Q: What does bond-order (force field) give for SC16 GaAs (Pa-3) (+1.5% biaxial strain in the (111) plane)?
A: The volume is 20.9 Å³/atom.
Measurements on unstrained GaAs (F-43m) find a volume of 22.59 Å³/atom (diffraction).

Q: What does r2SCAN+SOC give for Y2PdAg (P4/mmm) (+1% biaxial strain in the (110) plane)?
A: The volume is 22.8 Å³/atom.

Q: What does MACE-MPA-0 (machine-learned potential) give for K2O (Pnma)?
A: The volume is 21.8 Å³/atom.
Measurements on K2O (Fm-3m) find a volume of 22.22 Å³/atom (diffraction).

Task: estimate the r2SCAN+D3(BJ) result for HfGe5N8 (I-4).
Answer: volume 11.9 Å³/atom

Task: estimate the SOGGA result for Cd2GeSiAs4 (I-4).
Answer: volume 24.1 Å³/atom

Task: estimate the HSE06 hybrid DFT result for TiRuFeGe (F-43m) (-1.5% uniaxial strain along [001]).
Answer: volume 12.7 Å³/atom

Task: estimate the HSE06 hybrid DFT result for BaSr2Ca3Si2Cl4 (C2).
Answer: volume 30.5 Å³/atom

Task: estimate the DFT (PBEsol) result for Mg3Zn2O5 (R-3m) (+1.6% biaxial strain in the (0001) plane).
Answer: volume 9.7 Å³/atom

Task: estimate the vdW-DF result for Zr2CN4 (P-3m1).
Answer: volume 13.1 Å³/atom

Task: estimate the r2SCAN meta-GGA result for TiZrSb (I4mm).
Answer: volume 20.4 Å³/atom

Q: What does PET-MAD-S 1.6 (machine-learned potential) give for AlB2-type TaB2 (P6/mmm) (+1.2% biaxial strain in the (10-10) plane)?
A: The volume is 9.3 Å³/atom.
As measured, unstrained TaB2 (P6/mmm) has a volume of 8.90 Å³/atom (diffraction).

Q: What does PET-OMAD-S (machine-learned potential) give for Zn4Te3Se (Amm2)?
A: The volume is 28.0 Å³/atom.